Task: estimate the GAM result for Ca₆Sc₂N₂Bi₃Sb in C2, no. 5.
Answer: theoretical band-gap energy 0.00 eV

Q: What does r²SCAN+D3(BJ) give for GaGeSe in C2/m, no. 12?
A: The theoretical band-gap energy is 0.68 eV.

Task: estimate the HSE06 hybrid DFT result for the (001) surface of Sr3ZnIn in Cmcm (11.3 Å film).
Answer: theoretical band-gap energy 0.00 eV

Task: estimate the HSEsol result for SrVO₃ in P2₁/m, no. 11.
Answer: theoretical band-gap energy 2.39 eV

Q: What does HSE06 hybrid DFT give for the (11-20) surface plane of ZrAuIn in P6₃/mmc, no. 194 (9.6 Å thick film)?
A: The theoretical band-gap energy is 0.00 eV.

Q: What does r2SCAN meta-GGA give for the (010) surface plane of HfNb₃C₂N₂ in Cm, no. 8 (6.1 Å thick film)?
A: The theoretical band-gap energy is 0.00 eV.

Q: What does TM give for the (10-10) surface plane of PtCu₂ in P-3m1, no. 164 (9.2 Å thick film)?
A: The theoretical band-gap energy is 0.00 eV.

Q: What does r²SCAN+SOC give for the (001) surface plane of TaSn in P2₁3, no. 198 (5.4 Å thick film)?
A: The theoretical band-gap energy is 0.00 eV.

Q: What does r²SCAN+rVV10 give for CrRh in Cmmm, no. 65?
A: The theoretical band-gap energy is 0.00 eV.

Q: What does HSE06 hybrid DFT give for B20 RuSi?
A: The theoretical band-gap energy is 0.75 eV.
When it is measured, the band gap is 0.26 eV (electrical transport).

Q: What does HSE12 give for CuIn2AsS2 in I-4m2?
A: The theoretical band-gap energy is 0.99 eV.

Task: estimate the PBEsol+DMFT result for L12 TiNi₃ in Pm-3m, no. 221.
Answer: theoretical band-gap energy 0.00 eV

Q: What does HSEsol give for the (100) surface of Ni6GeTe2 in I4mm (3.7 Å film)?
A: The theoretical band-gap energy is 0.00 eV.

Q: What does mBEEF give for BaAl₂Se₂Te₂ in Cccm, no. 66?
A: The theoretical band-gap energy is 2.71 eV.

Task: estimate the r2SCAN meta-GGA result for a (100) film of Mg2TaN3 (about 10 Å thick ({11-20} on the underlying hexagonal axes), with Zn for the outermost Mg).
Answer: theoretical band-gap energy 2.83 eV

Task: estimate the HSE06 hybrid DFT result for the (010) surface of La4RuIr in Cmmm (14.2 Å film).
Answer: theoretical band-gap energy 0.00 eV

Q: What does DFT (PBEsol) give for VIn₂Ga₂ in Fmmm, no. 69?
A: The theoretical band-gap energy is 0.00 eV.

Q: What does DFT (PBEsol) give for the (010) surface plane of CsRbPdSe₂ in Imm2, no. 44 (7.6 Å thick film)?
A: The theoretical band-gap energy is 1.08 eV.

Q: What does HSE06 hybrid DFT give for the (010) surface plane of Pt₇Cu₄ in P-1, no. 2 (4.6 Å thick film)?
A: The theoretical band-gap energy is 0.00 eV.

Q: What does HSEsol give for the (110) surface of CsKPdH2 in I4mm (9.0 Å film)?
A: The theoretical band-gap energy is 1.87 eV.

Task: estimate the HSE06 hybrid DFT result for GeSbF₅ in P1, no. 1.
Answer: theoretical band-gap energy 5.69 eV

Task: estimate the HSE06 hybrid DFT result for the (100) surface of Sc2RuZn4 in P4/nmm (16.7 Å film).
Answer: theoretical band-gap energy 0.00 eV

Task: estimate the r²SCAN+D3(BJ) result for the (100) surface plane of YPdBC in P4/nmm, no. 129 (9.3 Å thick film).
Answer: theoretical band-gap energy 0.00 eV

Q: What does DFT-LDA give for ordered Ge₀.₅Si₀.₅O₂ in Cmmm, no. 65?
A: The theoretical band-gap energy is 3.41 eV.